First-principles data

urea phase IV (CH4N2O), pressurized to 1 GPa by HISS => theoretical smallest valence-to-conduction band gap at the same k-point 7.990 eV, hole effective mass (harmonic mean over directions) 3.234 m_0
O4 Tl3 V1 [Imm2, #44] by r2SCANh => theoretical smallest valence-to-conduction band gap at the same k-point 3.393 eV
Ag1 Al1 Cd2 S4 [I-42m, #121] by SevenNet-0 (machine-learned potential) => cell volume per atom 24.0 Å3/atom
Lu2 Se7 Si2 [C2/m, #12] by r2SCAN50 => theoretical smallest valence-to-conduction band gap at the same k-point 4.350 eV
Ca1 Li2 Pb2 Y1 [P-3m1, #164] by HSE12s => electronic density of states near the Fermi level (within about 0.2 eV) 0.389 states/eV per atom
Ag2 Cu1 In2 Ni1 [P3m1, #156] by LDA (remark: doubtful: it includes the strain energy of another functional's geometry) => ΔEf 0.07 eV per atom
SrScAg2Ga2 [P-3m1] by GGA-PBEsol (remark: without LO-TO splitting) => maximum zone-center phonon frequency (no LO-TO splitting) 211 cm-1
TaCrIr6 [P4/mmm] by LDA => K0 369 GPa
Co3 Cu2 Ni2 [R3m, #160], pressurized to 6 GPa by MS-B86bl => electronic density of states near the Fermi level (within about 0.2 eV) 0.733 states/eV per atom, spin polarization near the Fermi level -59.73 %, maximum local spin moment 1.806 Bohr magnetons
Ba1 In5 Pd2 [Immm, #71] by WC (remark: doubtful: it includes the strain energy of another functional's geometry) => ΔEf -0.52 eV per atom
Ba1 F1 Ga1 Si1 [P4/nmm, #129] by r²SCAN => ΔEf -1.76 eV per atom
cubic PbHfO3 [Pm-3m] by r2SCAN+rVV10 => theoretical smallest valence-to-conduction band gap at the same k-point 2.899 eV [experiment: PbHfO3 (perovskite, Pbam): band gap 3.4 eV (optical measurement)]
Y3ZnN [P4/mmm] by SCAN+rVV10 => ΔEf -0.90 eV per atom
Hf2 Mg2 Ti1 [I4/mmm, #139] by GGA-PBEsol => cell volume per atom 20.6 Å3/atom
CTe2 [P42/mnm], at 3 GPa by r2SCAN+rVV10 => lattice constant a 5.411 Å, unit-cell parameter c 5.825 Å, density ρ 5.204 g/cc, mean nearest-neighbour (NN) spacing 1.896 Å, average distance from the Te site to its first coordination shell 1.896 Å
Ge1 In2 O6 Pt1 [R3, #146] by r2SCAN+D3(BJ) => ΔEf -1.29 eV per atom
Hg1 Mg6 Te7 [I-4m2, #119] by r²SCAN => hole effective mass (harmonic mean over directions) 0.600 m_0
Al1 Co2 Mn1 [Fm-3m, #225], biaxially strained by +1.6% in the (110) plane, cell otherwise fixed by r²SCAN => net spin moment 1.04 μB/atom [experiment: unstrained Al1 Co2 Mn1 (Fm-3m): saturation moment per atom 1 μB]
Co7 Ge1 [Fm-3m, #225] by HSE (remark: doubtful: it includes the strain energy of another functional's geometry) => ΔEf -0.18 eV per atom
NiAs-type PtSn [P6_3/mmc, #194] by PET-OMat-S (machine-learned potential) => cell volume per atom 20.8 Å3/atom [experiment: volume 19.78 Å³/atom (diffraction)]
MgCd3Se3Te [Pmm2], on the lattice of MgPb3Se3Te by r²SCAN => mean nearest-neighbour (NN) spacing 2.749 Å, Cd-site bond length averaged over the 6 nearest neighbours 3.094 Å
Cr2 Mo1 N4 V1 [P-6m2, #187], -1.5% (0001) biaxial strain by vdW-DF2 => electronic density of states near the Fermi level (within about 0.2 eV) 0.556 states/eV per atom, energy difference ΔE with respect to the unstrained lattice 7.988 meV per atom, mean in-plane normal stress in the tension-positive convention -9.177 GPa
Br1 Cl5 Cs2 K1 Mo1 [I4mm, #107] by DD-r2SCANH => net spin moment 0.30 μB/atom
Ag4 Bi1 Sn1 [F-43m, #216] by r²SCAN => cell volume per atom 21.2 Å3/atom
In1 Mg2 Mo1 O6 [R3, #146], +1% (0001) biaxial strain by MS1 => cell volume per atom 11.3 Å3/atom
C8H9NOS [P-1, #2], pressurized to 3 GPa by G0W0+BSE => binding energy E_bind of the lowest momentum-direct exciton 1.579 eV, lowest optically allowed excitonic transition energy 4.790 eV, n(589 nm) with excitonic effects 1.920
Br3 Np1 [P6_3/m, #176], +1.6% (0001) biaxial strain by GGA-PBEsol => lattice constant a 7.912 Å, unit-cell parameter c 4.276 Å, density ρ 6.831 g/cc, mean nearest-neighbour (NN) spacing 2.991 Å, shortest Br–neighbor distance in the first coordination shell 2.991 Å, first-shell Br bond distance (max.) 3.623 Å [experiment: unstrained Br3 Np1 (P63/m): a = 7.917, c = 4.382 Å (diffraction); unstrained Br3 Np1 (α, hexagonal, P63/m): density 6.62 g/cm³]
YHgPb [P63mc] by r²SCAN => cell volume per atom 26.6 Å3/atom
CsKLiSb [P21/m] by LDA (remark: doubtful) => hole effective mass (harmonic mean over directions) 1.639 m_0
K3In2Br5 [I4/mmm], -2.4% biaxial strain in the (100) plane by GW (G₀W₀@r2SCAN) => theoretical smallest valence-to-conduction band gap at the same k-point 2.918 eV
Li2VF6 [P-31m] by PBEsol+SOC => electronic density of states near the Fermi level (within about 0.2 eV) 0.784 states/eV per atom, maximum local spin moment 0.961 Bohr magnetons, maximum on-site orbital magnetic moment (absolute value) 0.097 Bohr magnetons
C16H6S6 [C2/c, #15], pressurized to 1 GPa by DD-r2SCANH => theoretical bandgap energy 2.46 eV